First-principles data

PtCoRuSi6 [Imm2], -0.5% isotropic strain within the (100) plane by DFT-PBE → calculated band gap 0.00 eV
CdMgO2 [P4/mmm] by SCAN → calculated band gap 0.83 eV
MoWS4 [P-6m2] by DFT (r2SCAN) → calculated band gap 0.93 eV; vs observed: MoWS4 (alloy, P63/mmc): band gap 1.4 eV (photoluminescence at ambient conditions)
LiSbTi2S6 [R3], +1.5% [0001] uniaxial strain by GW (G0W0 from PBE) → calculated band gap 1.31 eV
antifluorite Rb2S [Fm-3m] by GW (G0W0 from PBE) → calculated band gap 3.63 eV
SnCuNi2 [F-43m], at a pressure of 6 GPa by DFT-PBEsol → calculated band gap 0.00 eV
tetragonal perovskite barium titanium oxide, +1.5% (100) biaxial strain, out-of-plane dimension fixed by PBE+U → calculated band gap 2.18 eV; vs observed: unstrained BaTiO3 (perovskite, P4mm): band gap 3.3 eV (approximate)
ZnCd2SeTe2 [P3m1] by DFT-PBE → calculated band gap 0.20 eV
KVS2 [R3m], on the lattice of KVSe2 by DFT-PBEsol → calculated band gap 0.00 eV
tetragonal lead titanium oxide, -2% isotropic strain within the (110) plane by optB88-vdW → calculated band gap 1.67 eV
Mo2SeS3, 2D slab by HSE06@PBE → calculated band gap 2.31 eV
Li2BeSiO4 [Pc] by optB88-vdW → calculated band gap 6.01 eV